First-principles data

Experiment gives Al2 Mg3 O12 Si3 (Ia-3d) a volume of 9.40 Å³/atom (diffraction).
Task: estimate the vdW-DF-cx result for cubic Al2 Mg3 O12 Si3 [Ia-3d, cubic].
Answer: average volume per atom 9.5 A^3/atom

When ZrSi2 (Cmcm) is measured, the volume is 16.71 Å³/atom (diffraction).
Task: estimate the LAK result for orthorhombic zirconium disilicide [Cmcm, orthorhombic].
Answer: average volume per atom 17.1 A^3/atom

Experimentally, Cr5Si3 (I4/mcm) has a volume of 12.18 Å³/atom (diffraction).
Task: estimate the PBE+D3 result for D8m Cr5Si3.
Answer: average volume per atom 11.4 A^3/atom

Experiment gives HgIn2S4 (Fd-3m) a volume of 22.57 Å³/atom (diffraction).
Task: estimate the revTPSS result for spinel mercury indium sulfide.
Answer: average volume per atom 23.5 A^3/atom